Calculated properties

Crystal & Symmetry & Case & Method & Atomic volume [Å³ per atom] & experimental value \\
\hline
copper(II) sulphide & F-43m, no. 216 & - & r²SCAN+D3(BJ) & 16.9 & CuS (P63/mmc): volume = 17.04 Å³/atom (diffraction) \\
hcp Ir & P63/mmc & at 5 GPa & MEAM (force field) & 14.0 & Ir (Fm-3m) at ambient pressure: volume = 14.15 Å³/atom (diffraction) \\
C54-titanium disilicide & - & (010) in-plane biaxial strain of -1.6% & GGA-PBE & 13.8 & unstrained TiSi2 (Fddd): volume = 14.14 Å³/atom (diffraction) \\
ordered AlP0.25As0.75 & Pm, no. 6 & - & GGA-PBEsol & 22.3 & - \\